Calculations on rock-salt SnS (Fm-3m) with optB88-vdW yield a bulk modulus of 52 GPa. Experimentally, SnS (Pnma) has a bulk modulus of 36.6 GPa (synchrotron powder XRD under pressure).

With GGA-PBEsol, we obtain for chalcopyrite AgGaSe2 (I-42d) a bulk modulus of 61 GPa. In experiments on it, the bulk modulus is 54.8 GPa (chalcopyrite).

Calculations on fcc copper with MEAM (force field) yield a bulk modulus of 142 GPa. Experiment gives Cu (Fm-3m) a bulk modulus of 139 GPa (99.90% pure).

With SevenNet-l3i5 (machine-learned potential), we obtain for MgZnGe2O6 (R3) a bulk modulus of 161 GPa.

Calculations on thallous chloride (No. 225) with r2SCAN+rVV10 yield a bulk modulus of 25 GPa. In the lab, TlCl (Pm-3m) shows a bulk modulus of 23.6 GPa.

With GGA-PBE, we obtain for B1 carborundum a bulk modulus of 247 GPa. Measurements on SiC (phase not stated) find a bulk modulus of 211 GPa.

With GGA-PBEsol, we obtain for magnesium germanium nitride (No. 160) a bulk modulus of 139 GPa.

With SevenNet-l3i5+D3(BJ) (machine-learned potential), we obtain for GaAl2Bi3 (No. 44) a bulk modulus of 41 GPa.